At the r²SCAN level, the Y-Au-Zn compound Y2AuZn (Fm-3m) shows a density of states within about 0.4 eV of the Fermi energy of 0.617 states/eV per atom.

At the M06-SX level, the lanthanum niobium oxide LaNbO4 (I41/a) shows a calculated widest band gap in the vicinity of the Fermi level of 6.480 eV and a calculated energy separation between the highest filled and lowest empty states of 6.480 eV. When LaNbO4 (monoclinic fergusonite, C2/c) is measured, the band gap is 4.35 eV (powder, UV-vis diffuse reflectance).

According to r²SCAN, a (11-20) film of Fe3CoNi (about 7 Å thick, with Mn for the outermost Fe) has a density of states within about 0.2 eV of the Fermi energy of 0.639 states/eV per atom, a spin polarisation of the electronic states near the Fermi level of -58.79 % and a maximum site-projected spin moment of 4.066 μB.

At the LDA level, the (100) surface of CrAsTe (Pca21) (9.4 Å film) shows an ionisation energy of 4.97 eV.

According to PBEsol+DMFT, CaF2-type NiSi2 has a largest long-lived d-shell local moment in the paramagnetic state of 0.034 μB, a largest instantaneous d-shell magnetic moment of 0.971 μB and a quasiparticle mass enhancement of 1.062.

According to OFR2, the La_i (q = 0) defect in La-Ag-Al compound La2AgAl7 (P-4m2) (30-atom cell, μi = μi(pure element)) (remark: doubtful: it includes the strain energy of another functional's geometry) has a formation energy of 3.25 eV.

According to HSE, the (100) surface of hafnium zirconium titanium oxide HfZr2TiO8 (Imm2) (10.1 Å slab) (remark: doubtful: a label or description may not fit the structure that was computed) has a calculated energy band gap of 3.26 eV.

At the r2SCAN+rVV10 level, the Va_Rh (q = 0) defect in La-Ni-Rh-Sn compound LaNiRhSn2 (P4/nmm) (periodic cell with 30 atoms) shows a density of states within about 0.4 eV of the Fermi energy of 0.550 states/eV per atom.

At the HSE level, the (010) surface of tin telluride Sn2Te5 (C2/m) (4.3 Å slab) shows a CBM depth below vacuum of 3.69 eV.

At the r2SCAN+D3(BJ)-ATM level, the potassium indium bromide KInBr3 (P-3) shows a calculated widest band gap in the vicinity of the Fermi level of 2.912 eV and a calculated energy separation between the highest filled and lowest empty states of 2.912 eV.

According to WC, the (11-20) surface of Mg2STe (R3m) (6.4 Å film) has a calculated energy band gap of 2.40 eV.

According to LDA, the S_O defect (3-fold site) in yttrium scandium aluminum oxide Y2ScAlO6 (C2/m) (1-in-36 replacement) has a calculated widest band gap in the vicinity of the Fermi level of 3.774 eV and a calculated energy separation between the highest filled and lowest empty states of 3.774 eV.

According to r2SCAN+rVV10, the Ta-Nb-Co compound TaNbCo (Fmmm) has a density of states within about 0.2 eV of the Fermi energy of 0.834 states/eV per atom.

According to r²SCAN, the iron bismuth fluoride FeBi2F8 (C2/m) has a heat of formation of -2.52 eV per atom.

According to r²SCAN, the As_Ge defect in strontium gold aluminum germanide Sr2Au4Al3Ge (P-4m2) (1-in-4 replacement) has a lattice parameter a of 4.520 angstrom, a lattice parameter c of 10.46 angstrom, an average nearest-neighbor distance at the 4-coordinate dopant site of 2.723 angstrom and a change in cell volume per atom of 0.358 %.

According to r2SCAN+D4, Ga2Cs2As2O (C2/m) has a heat of formation of -0.98 eV per atom.

At the HSEsol level, the (010) surface of potassium gold selenide KAuSe (Cmcm) (16.3 Å slab) shows a CBM depth below vacuum of 2.25 eV.

According to GGA-PBEsol, the (010) surface of TaNb2Mo3 (Cmmm) (9.2 Å film) has a work function of 4.63 eV.

According to r2SCAN+D3(BJ), TaTe4I (P-1) has a heat of formation of -0.39 eV per atom.

According to GGA-PBEsol, the P_Te defect (next to 5 La and 1 Te) in La3NTe3 (C2/m) (x_P = 5.56%) has a calculated energy separation between the highest filled and lowest empty states of 0.296 eV.

At the r²SCAN level, the As_Sb (q = 0) defect in Ni4Zr3Sb2As2 (Fmm2) (33-atom cell, μi = μi(pure element)) shows a formation energy of -0.31 eV.

According to WC, the (100) surface of cherepanovite (RhAs) (8.4 Å slab) has a density of states within about 0.2 eV of the Fermi energy of 0.672 states/eV per atom.

According to SCAN+rVV10, the (100) surface of La-Ir-Ga compound LaIrGa3 (I4mm) (8.6 Å slab) has a work function of 4.06 eV.

According to GGA-PBEsol, the Fe-Co-Pt-Ni compound FeCoPt4Ni4 (P4mm) has an incompressibility of 246 GPa.

According to HSE06+D3(BJ), the Va_Ta (q = 0) defect (site 2 of 2) in tantalum tungsten vanadium sulfide Ta2WVS8 (P3m1) (periodic cell with 36 atoms) (remark: doubtful) has a net magnetic moment of the simulation cell (spin only) of 3.953 μB.

According to r²SCAN, the lead cadmium sulfide PbCd3S4 (Cm) has a calculated energy band gap of 1.72 eV.

At the r²SCAN level, the Ag_Ti (q = 0) defect in potassium silver titanium sulfide K2Ag2TiS4 (C222) (36-atom cell, μi = μi(pure element)) shows a formation energy of 6.97 eV.

According to HSE12s, a (110)-oriented cubic BiAuCa surface (9.7 Å slab) (remark: doubtful: it includes the strain energy of another functional's geometry) has a surface formation energy of 0.66 J/m^2.

At the r²SCAN level, the hafnium boride HfB12 (Fm-3m) shows a lattice parameter a of 7.372 angstrom. Experimentally, it has a = 7.377 Å.

According to HSEsol, the (100) surface of Ni6SnTeSe (I4mm) (5.6 Å film) has a calculated energy band gap of 0.00 eV.

According to GGA-PBEsol, the Mn_Nb defect in monoclinic NbAlO4 (1-in-6 replacement) (remark: doubtful: the cell isn't fully relaxed) has a net magnetic moment of the simulation cell (spin only) of 2 μB and a maximum site-projected spin moment of 1.556 μB.

At the BEEF-vdW level, the (100) surface of francium lithium magnesium telluride FrLiMgTe2 (I-4m2) (13.9 Å slab) shows a calculated energy band gap of 1.72 eV.